We ran r2SCAN on KGdCO₃F₂ (space group Fddd, no. 70) and found that its V/N is 13.3 A^3/atom. When it is measured, the volume is 13.38 Å³/atom (diffraction). When AlLaO₃ (space group P-1, no. 2) is calculated with r2SCAN, the V/N is 13.8 A^3/atom. In the lab, AlLaO3 (Pm-3m) shows a volume of 11.08 Å³/atom (diffraction). We ran r2SCAN on Pt₂Mg₄Ca (space group P4₂/mnm, no. 136) and found that its V/N is 20.6 A^3/atom. We ran r2SCAN on Sc2RhGeSi (space group C2/m) and found that its V/N is 17.4 A^3/atom. We ran r²SCAN+rVV10 on ordered AgBr₁.₅Cl₀.₅ (space group Pm, no. 6) and found that its V/N is 26.4 A^3/atom. When MgSiB (space group R3m, no. 160) is calculated with r2SCAN, the V/N is 14.0 A^3/atom. When Al₂GaCsI₈ (space group R-3, no. 148) is calculated with r²SCAN+rVV10, the V/N is 41.6 A^3/atom. When Rh₃Zr₇ (space group P6₃mc, no. 186) is calculated with r2SCAN, the V/N is 20.9 A^3/atom. When Mg8Pt2Au (space group C2/m) is calculated with r2SCAN, the V/N is 18.9 A^3/atom. When Cs₂SbI₅ (space group I4mm, no. 107) is calculated with r²SCAN+rVV10, the V/N is 48.7 A^3/atom. We ran r2SCAN on ZnPt₂RhSc₄ (space group R-3m, no. 166) and found that its V/N is 17.6 A^3/atom. We ran r2SCAN on ScPdAg (space group Cmcm) and found that its V/N is 17.5 A^3/atom. We ran r²SCAN+U on MnAsO₄ (space group Pnc2, no. 30) and found that its V/N is 9.6 A^3/atom. In experiments on MnAsO4 (P21/c), the volume is 11.89 Å³/atom (293 K, diffraction). When Pd₂ThEu (space group P2₁/m, no. 11) is calculated with r2SCAN, the V/N is 25.0 A^3/atom. When Os₃Tl₂LiO₁₂ (space group R-3m, no. 166) is calculated with r2SCAN, the V/N is 14.5 A^3/atom. When CrMnPd4Ga2 (space group P4/mmm) is calculated with r2SCAN, the V/N is 14.6 A^3/atom. We ran r2SCAN on ZrScC (space group P2₁/c, no. 14) and found that its V/N is 17.4 A^3/atom. When RhMo₂Ti₃ (space group P4/mmm, no. 123) is calculated with r2SCAN, the V/N is 15.3 A^3/atom. When TiHfSbP (space group P-3m1, no. 164) is calculated with r2SCAN, the V/N is 19.3 A^3/atom. We ran r²SCAN+U on Cu₂SrF₆ (space group C2/m, no. 12) and found that its V/N is 14.2 A^3/atom. We ran r2SCAN on InGaSn2 (space group P4/mmm) and found that its V/N is 24.8 A^3/atom. When Ag₆Mg₂Sc (space group C2/c, no. 15) is calculated with r2SCAN, the V/N is 18.1 A^3/atom. When VO₂ (space group Imm2, no. 44) is calculated with r²SCAN+U, the V/N is 11.2 A^3/atom. In experiments on VO2 (P21/c), the volume is 9.84 Å³/atom (diffraction). When Ti₂CrTe₆ (space group C2/m, no. 12) is calculated with r²SCAN+rVV10, the V/N is 27.0 A^3/atom. We ran r2SCAN on BeSr₂P₂ (space group Cmc2₁, no. 36) and found that its V/N is 24.8 A^3/atom. When Sr2NiPd4Ge3 (space group P-4m2) is calculated with r2SCAN, the V/N is 19.2 A^3/atom. When PdCuTlCl₆ (space group C2, no. 5) is calculated with r²SCAN+rVV10, the V/N is 26.0 A^3/atom. We ran r²SCAN+rVV10 on Tl4TeIF (space group P21/m) and found that its V/N is 32.1 A^3/atom. When CoHfBC (space group P4/nmm, no. 129) is calculated with r2SCAN, the V/N is 10.3 A^3/atom. When VOF₂ (space group P1, no. 1) is calculated with r²SCAN+U, the V/N is 12.4 A^3/atom. We ran r2SCAN on Ba3CaMg4 (space group P4/mmm) and found that its V/N is 39.2 A^3/atom. When Pt₂NiMg₈ (space group Immm, no. 71) is calculated with r2SCAN, the V/N is 17.9 A^3/atom.